## Li4HfS4 [#121]
optB88-vdW results
mean electron mass: 0.69 m_e

## TiCo3Al2 [#123]
r2SCAN meta-GGA results
net moment: 0.22 μB/atom

## GaO [#71]
r2SCAN+D3(BJ)-ATM results
mean electronic relative permittivity: 4.468
long-wavelength refractive index (mean over directions): 2.114

## Mg2Zn3Se4Te [R3m], -3.6% uniaxial strain along [1-100], other dimensions held
r2SCAN meta-GGA results
lowest optical phonon at the zone centre (negative if imaginary): 25.86 cm⁻¹

## ordered ZnSe0.75Te0.25 [#8]
N12 results
mean electron mass: 0.10 m_e

## V4CN3 [P2/m], on the lattice of Nb4CN3
HSE06 hybrid DFT results
density of states within about 0.2 eV of the Fermi level: 0.367 states/eV per atom

## ordered Al0.4In0.2Ga0.4As [#8], -1.2% (010) biaxial strain
HSE06 hybrid DFT results
longest distance from In to its first shell of neighbours: 2.610 Å
strain normal to the (010) plane: 0.727 %

## MgPdNiIn [F-43m]
r2SCAN meta-GGA results
lattice constant a: 6.290 Å
density: 8.122 g/cm³
mean distance to the nearest neighbour: 2.724 Å

## V4In3 [P6/mmm]
optB88-vdW results
remark: not the ground state; doubtful
energy of formation: 0.49 eV/atom

## Nb3Au [#223], -1.5% (111) biaxial strain
HSE06 hybrid DFT results
density of states within about 0.2 eV of the Fermi level: 1.158 states/eV per atom
energy relative to the unstrained cell: 2.097 meV/atom
mean in-plane stress, positive in tension: -2.362 GPa

## InGa2NAs2 [#44]
PET-OMAD-S (machine-learned potential) results
lowest optical phonon at the zone centre (negative if imaginary): 54.59 cm⁻¹

## ordered InAs0.6Sb0.4 [#119]
rMGGAC results
calculated band gap: 0.89 eV
measured: InAs0.6Sb0.4 (random alloy without CuPt ordering, F-43m): band gap 0.12 eV (film, 13 K, photoluminescence)

## InCuSb [#216], lattice parameters set to AgCuSb values
BEEF-vdW results
remark: doubtful
density of states within about 0.2 eV of the Fermi level: 0.395 states/eV per atom
mean Fermi velocity: 10.27 10⁵ m/s

## Mg3Cd2 [C2/m]
rMS-RPBEl results
volume: 23.0 Å³/atom

## AgCuHgSnS4 [I-4]
AM05 results
energy of formation: -0.24 eV/atom

## MgCd2Hg3Te6 [#156]
DFT (PBEsol) results
remark: doubtful
lattice thermal conductivity along the c axis at 300 K: 1.080 W/(m K)